{"compound": "Nowotny–Juza LiZnP", "method": "r2SCAN+rVV10", "V/N [A^3/atom]": 15.3, "experiment": "volume 16.08 Å³/atom (diffraction)"}
{"compound": "FeNb₃S₆", "space_group": "P6₃22, No. 182", "method": "r2SCAN", "V/N [A^3/atom]": 17.9, "experiment": "volume 17.53 Å³/atom (diffraction)"}
{"compound": "La₃AgSiS₇", "space_group": "P6₃, No. 173", "method": "r2SCAN", "V/N [A^3/atom]": 23.1, "experiment": "volume 22.67 Å³/atom (293 K, diffraction)"}
{"compound": "ZnGeAsP", "space_group": "I2₁2₁2₁, No. 24", "method": "HSE06", "V/N [A^3/atom]": 21.4}
{"compound": "InAlSb2", "space_group": "I-42d", "method": "r2SCAN+rVV10", "V/N [A^3/atom]": 31.7}
{"compound": "TaNi₂Se₂S", "space_group": "P2₁/m, No. 11", "method": "r2SCAN+rVV10", "V/N [A^3/atom]": 18.6}
{"compound": "MoB", "space_group": "P-6m2", "method": "r2SCAN", "V/N [A^3/atom]": 11.3, "experiment": "MoB (I41/amd): volume 10.23 Å³/atom (diffraction)"}
{"compound": "cubic Rb₂SnBr₆", "method": "r2SCAN+rVV10", "V/N [A^3/atom]": 33.0}
{"compound": "ordered Cd₀.₂₅Zn₀.₇₅S", "space_group": "P4̄3m, No. 215", "method": "r2SCAN+rVV10", "V/N [A^3/atom]": 20.7}
{"compound": "Nb₂BeSi", "space_group": "Amm2, No. 38", "method": "r2SCAN", "V/N [A^3/atom]": 14.2}
{"compound": "YGaS₃", "space_group": "Cmcm, No. 63", "method": "r2SCAN+rVV10", "V/N [A^3/atom]": 21.7}
{"compound": "Ca₂Mn₂As₂O", "space_group": "C2/m, No. 12", "method": "r2SCAN", "V/N [A^3/atom]": 18.8}
{"compound": "Ti3Se4", "space_group": "C2/m", "method": "r2SCAN", "V/N [A^3/atom]": 20.2}
{"compound": "CuCd₂InSe₄", "space_group": "I4̄2m, No. 121", "method": "r2SCAN+rVV10", "V/N [A^3/atom]": 26.2}
{"compound": "TaTeS", "space_group": "P2₁/m, No. 11", "method": "r2SCAN", "V/N [A^3/atom]": 24.8}
{"compound": "Cu₂CdSnTeSe₃", "space_group": "Cm, No. 8", "method": "r2SCAN", "V/N [A^3/atom]": 25.9}
{"compound": "HoNiIn4", "space_group": "Cmcm", "method": "r2SCAN", "V/N [A^3/atom]": 21.6}
{"compound": "Zr₃Ga₃Al", "space_group": "Cmcm, No. 63", "method": "r2SCAN", "V/N [A^3/atom]": 18.9}
{"compound": "Zr₂PSe₂", "space_group": "R3̄m, No. 166", "method": "vdW-DF-cx", "V/N [A^3/atom]": 21.6}
{"compound": "Na₂Au₃Zn", "space_group": "R3̄m, No. 166", "method": "r2SCAN+rVV10", "V/N [A^3/atom]": 18.9}
{"compound": "Pd₈Ga₂Te", "space_group": "Imma, No. 74", "method": "r2SCAN", "V/N [A^3/atom]": 15.9}
{"compound": "Ba2BiInSe5", "space_group": "Cmc21", "method": "r2SCAN+rVV10", "V/N [A^3/atom]": 30.4, "experiment": "volume 30.29 Å³/atom (293 K, diffraction)"}
{"compound": "Zr₃WN₆", "space_group": "Iba2, No. 45", "method": "r2SCAN", "V/N [A^3/atom]": 12.7}
{"compound": "Sr₂Pt₂Cu", "space_group": "Immm, No. 71", "method": "r2SCAN", "V/N [A^3/atom]": 22.7}
{"compound": "ScMg₁₂", "space_group": "I4/mmm, No. 139", "method": "r2SCAN", "V/N [A^3/atom]": 23.1}
{"compound": "CuSbTe", "space_group": "C2/m, No. 12", "method": "r2SCAN+rVV10", "V/N [A^3/atom]": 25.5}
{"compound": "alpha-Ga", "method": "r2SCAN+rVV10", "V/N [A^3/atom]": 18.9, "experiment": "volume 19.59 Å³/atom (diffraction)"}
{"compound": "YIn₂Sn", "space_group": "P4/mmm, No. 123", "method": "r2SCAN", "V/N [A^3/atom]": 25.1}
{"compound": "CdSb₄Se₇", "space_group": "C2/m, No. 12", "method": "r2SCAN+rVV10", "V/N [A^3/atom]": 27.2}
{"compound": "hexagonal GaN", "method": "r2SCAN", "V/N [A^3/atom]": 11.4, "experiment": "volume 11.52 Å³/atom (diffraction)"}
{"compound": "Nb₃Mo₃Al₂", "space_group": "R32, No. 155", "method": "r2SCAN", "V/N [A^3/atom]": 16.2}
{"compound": "In₂SnSe₄", "space_group": "Cc, No. 9", "method": "r2SCAN+rVV10", "V/N [A^3/atom]": 28.9}